Computed values

At the r²SCAN+rVV10 level, ZnIn2SnN4 (space group I-42m) shows a shear elastic modulus of 59 GPa and a Young's modulus of 157 GPa.
According to DFT-HSE06, ordered Cs0.5K0.5Si (space group No. 142) has a calculated Eg (direct) of 1.78 eV and a calculated band gap including spin-orbit coupling of 1.61 eV.
At the DD-r²SCANH with spin-orbit coupling level, Zn2Be3Te5 (space group No. 36) shows a calculated E_gap of 2.7 eV.
Experimentally, Ti5Si3 (P63/mcm) has a volume of 15.57 Å³/atom (diffraction). At the DFT-PBEsol level, Ti5Si3 (space group P63/mcm) shows a V/N of 15 Å³ per atom.